Compound	Space group	System	Theory	Remark	Result	expt.
Ge2SiC	R-3m, rhombohedral	-	rev-vdW-DF2	-	density of states within about 0.2 eV of the Fermi level 0.234 states/eV per atom	-
AgZnPO4	I-4, tetragonal	-	HSE06	-	energy of formation -1.8 eV/atom	-
Sn3O4	P21/c, monoclinic	+3% biaxial strain parallel to (100)	r2SCAN+rVV10	-	theoretical band gap 2.2 eV	Sn3O4 (P21/c): band gap 2.61 eV (nanostructure, diffuse reflectance)
Ge7Se6Te	C2/m, monoclinic	under 1.5 GPa pressure	r2SCAN0	doubtful	theoretical band gap 0.7 eV	-
LiCuAl2Se2S2	C2, monoclinic	-	PBEsol	-	theoretical band gap 2.0 eV	-
Sc2Si4O11	P-1, triclinic	[100] axis strained uniaxially by -0.8%	r2SCAN+rVV10	-	mean electron mass 1.40 m_e	-
RbYS2	R-3m, rhombohedral	-	PBEsol	without LO-TO splitting	top optical phonon 269 cm-1	-
NpSeO5	-	two-dimensional crystal	MACE-MPA-0+D3(BJ) (machine-learned potential)	-	energy of formation -1.9 eV/atom	-